Simulation summary

PBE run on corundum-type indium sesquioxide [R3̄c, no. 167] finished: cell volume per atom = 13 Å3/atom; vs lab value: volume 12.61 Å³/atom (diffraction)
PBEsol run on hexagonal CoAg₂Sn₂ [P6̄m2, no. 187] (remark: without LO-TO splitting) finished: highest-frequency Γ mode without LO–TO splitting = 219 cm⁻¹
PBEsol run on β-NiMn(110) surface, 12.2 Å film finished: work function = 4.7 eV
PBE run on tetragonal LaLuN₂(110) surface [P4/mmm, no. 123], 12.4 Å film (remark: doubtful: the k-points may have missed a band edge, or a crossing of bands) finished: electron affinity = 2.5 eV
PBE run on Be4SeS3 [P-43m] finished: mass density = 2.889 g/cm^3, average nearest-neighbor distance = 2.135 angstrom, unit-cell edge length a = 4.951 angstrom, average distance from Se to its 4 nearest neighbors = 2.202 angstrom, average distance from S to its 4 nearest neighbors = 2.125 angstrom
PBE0@PBE run on monoclinic SiGe(010) surface [Cm, no. 8], 3.9 Å film, hydrogen-capped finished: electron affinity = 2.3 eV
PBE run on HfZrSeS₅, sheet finished: ionisation energy = 5.7 eV
RPBE run on tantalum mononitride, (11-20) film, about 9 Å thick, with W for the outermost Ta finished: theoretical bandgap energy = 0.0 eV
PBEsol run on α-Sn [Fd-3m] finished: electronic DOS in a window of about ±0.4 eV centered on the Fermi energy = 0.114 states/eV per atom
optB88-vdW run on hexagonal tungsten mononitride(101̄0) surface [P6₃mc, no. 186], 7.5 Å film finished: electronic DOS in a window of about ±0.4 eV centered on the Fermi energy = 0.582 states/eV per atom
PW91 run on w-indium(III) nitride(112̄0) surface, 9.0 Å film finished: theoretical bandgap energy = 0.4 eV; vs lab value: bulk InN (P63mc): band gap 0.7 eV (photoluminescence)
r²SCAN run on orthorhombic CoAuSi₂(100) surface [Pmn2₁, no. 31], 7.0 Å film finished: electronic DOS in a window of about ±0.2 eV centered on the Fermi energy = 0.409 states/eV per atom
PET-OMat-S (machine-learned potential) run on monoclinic Ti₅VN₆ [C2/m, no. 12] (remark: without LO-TO splitting) finished: highest-frequency Γ mode without LO–TO splitting = 602 cm⁻¹
PBEsol run on trigonal Ga₃PAs₂(112̄0) surface [P3m1, no. 156], 7.9 Å film finished: average nearest-neighbor distance = 2.383 angstrom, film thickness t from the outermost nuclear positions = 6.554 angstrom, shortest interatomic distance = 2.323 angstrom
r²SCAN run on gallium bismuthide, (110) film, about 9 Å thick finished: electron affinity = 3.9 eV
PBEsol run on tetragonal PZT 50/50 [I4mm, no. 107] finished: theoretical largest Eg near the Fermi energy = 2.191 eV, theoretical ε(lowest unoccupied) − ε(highest occupied) = 2.191 eV